Computed values

Within MACE-MPA-0 (machine-learned potential), MgBeO2 (#8) is found to have a formation enthalpy of -2.68 eV per atom.
Within HSE06, a neutral Sn-on-Ge antisite in Sn2GeSi5 (Amm2) (32-atom cell) is found to have a calculated largest energy gap near the Fermi level of 0.493 eV and a calculated energy of the lowest unoccupied state relative to the highest occupied state of 0.493 eV.
Within HSE06@PBE, the (11-20) facet of ferroelectric lithium niobate (film thickness 5.2 Å) is found to have a calculated Eg (direct) of 5.464 eV. In experiments on bulk LiNbO3 (R3c), the smallest direct gap is 4.12 eV (optical absorption).
A two-dimensional structure of NbWS2Se2 (#8) (number of layers: 2) was studied in r2SCAN+D3(BJ)-ATM (remark: doubtful), where its E_vac − EF equals 5.96 eV.